First-principles data

According to AK13, sodium aluminate [I-42d, no. 122] (using the NaGaO2 cell parameters) has a calculated electronic band gap of 6.94 eV.
According to rev-vdW-DF2, α-iron disilicide (-0.8% isotropic strain within the (001) plane) (remark: without LO-TO splitting) has a highest phonon wavenumber at q = 0 (without LO–TO splitting) of 542 cm^-1.
According to r2SCAN, lithium niobite [P6_3/mmc, no. 194] (under uniaxial strain of -1% in the [11-20] direction) has a static dielectric constant ε_0 of 14.6.
At the r2SCAN level, Ga5 N3 Sb2 [R3m, no. 160] shows a ρ of 6.184 g/cm3, a mean nearest-neighbor separation of 2.203 angstrom, a unit-cell parameter a of 3.166 angstrom, a unit-cell edge length c of 58.84 angstrom and an average distance from the Sb site to its 4 nearest neighbors of 3.067 angstrom.
According to PBEsol, As1 Cu1 Ga2 Se2 [I-4m2, no. 119] has a bulk modulus of 70 GPa.
At the r²SCANh level, Al2 As1 P1 [P-4m2, no. 115] shows a calculated min. direct gap of 2.281 eV.
According to HSE06, FeSi-type ruthenium monosilicide [P2_13, no. 198] (under uniaxial strain of -1% in the [110] direction) has a calculated electronic band gap of 0.70 eV. When unstrained RuSi (P213) is measured, the band gap is 0.31 eV (activated resistivity).
According to r2SCAN, Ag2 Ge1 S4 Zn1 [I-42m, no. 121] has a volume per atom of 21.4 Å³ per atom.
At the PBEsol level, Rh2PdAuNi4Ge4 [I4mm] shows a density of states N(E) averaged over approximately E_F ± 0.4 eV of 0.311 states/eV per atom.
According to r2SCAN, B1 gallium nitride has an arithmetic mean of the Voigt and Reuss shear moduli of 164.5 GPa, a VRH Young's modulus of 403.3 GPa, a ΔE relative to the WZ phase of 467.1 meV per atom, a Poisson's ratio (Hill) of 0.226 and an aggregate compressional wave velocity V_P of 7.935 km/s. As measured, GaN (P63mc) has a shear modulus of 120 GPa (isotropic average), a Young's modulus of 308 GPa (single crystal), a Poisson's ratio of 0.255 (isotropic average of measured elastic constants) and a longitudinal speed of sound of 7.799 km/s (single crystal, average of measured single-crystal elastic constants).
According to HSE06, Al1 Hf1 Li1 Pt1 [F-43m, no. 216] has a volume per atom of 15.4 Å³ per atom.
According to PBEsol, InN [F-43m] (+1.2% uniaxial strain along [111]) has an E_strain of 1.369 meV per atom and a uniaxial stress (+ tensile, − compressive) of 2.426 GPa.
According to SCAN, ZrNbAl4 [P6/mmm] has a volume per atom of 17.0 Å³ per atom.
At the PBEsol level, Al1 Ga1 Sc1 Zn1 [Pmmm, no. 47] shows a density of states N(E) averaged over approximately E_F ± 0.2 eV of 0.302 states/eV per atom, a ⟨v_F⟩ of 7.552 10⁵ m/s, an arithmetic mean of the Voigt and Reuss shear moduli of 68.95 GPa, a VRH Young's modulus of 165.2 GPa, a Drude plasma energy ħω_p averaged over directions of 5.508 eV and a ρ × λ (directional average) of 13.69 10⁻¹⁶ Ω m².
At the DD-r²SCANH+SOC level, monoclinic hafnium molybdate [C2/c, no. 15] (+2% isotropic strain within the (001) plane) shows a calculated electronic band gap of 5.29 eV.
According to rVV10, cadmium cyanamide [C2/m, no. 12] has a ρ of 4.646 g/cm3, a mean nearest-neighbor separation of 1.528 angstrom, a unit-cell parameter a of 6.209 angstrom, a unit cell dimension b of 3.585 angstrom, a unit-cell edge length c of 5.317 angstrom and a β (conventional cell) of 113.0 deg.
According to PBEsol, Au1 Pd1 Zr4 [Cmmm, no. 65] has an aggregate compressional wave velocity V_P of 4.526 km/s, a polycrystalline transverse sound velocity of 2.144 km/s and a Debye temperature from elastic constants of 264.6 K.
At the PBEsol level, Au2 Pt3 Rh3 Zn4 [I4/mmm, no. 139] (under uniaxial strain of -0.8% in the [001] direction) shows a lowest ω_opt(Γ) (< 0 if imaginary) of 72.52 cm^-1.
At the PET-OMAD-S (machine-learned potential) level, Cu1 Ge1 P2 [I-42d, no. 122] (remark: without LO-TO splitting) shows a highest phonon wavenumber at q = 0 (without LO–TO splitting) of 360 cm^-1.
At the DD-PBE0 level, ferroelectric lithium tantalate [R3c, no. 161] (under uniaxial strain of +1.5% in the [0001] direction) shows a calculated min. direct gap of 5.787 eV. Experimentally, unstrained LiTaO3 (R3c) has a smallest direct gap of 4.9 eV (298 K).
At the HSE06 level, Bi1 In4 Ni1 [P4/mmm, no. 123] shows a volume per atom of 25.4 Å³ per atom.
According to r2SCAN, Mg2 O5 Zn3 [I-4m2, no. 119] (-3% isotropic strain within the (001) plane) has a unit-cell parameter a of 3.132 angstrom, a unit-cell edge length c of 23.69 angstrom, a ρ of 4.642 g/cm3, a mean nearest-neighbor separation of 1.959 angstrom, a minimum first-shell distance around Zn of 1.966 angstrom and a maximum first-shell bond length around zinc of 1.973 angstrom.
According to r2SCAN, As2 Ba2 Cd2 O1 [I4/mmm, no. 139] has a volume per atom of 25.8 Å³ per atom.
At the r2SCAN level, ScAgAlSn [Pmmm] (on the lattice of ScAgGaSn) (remark: without LO-TO splitting) shows a highest phonon wavenumber at q = 0 (without LO–TO splitting) of 275 cm^-1.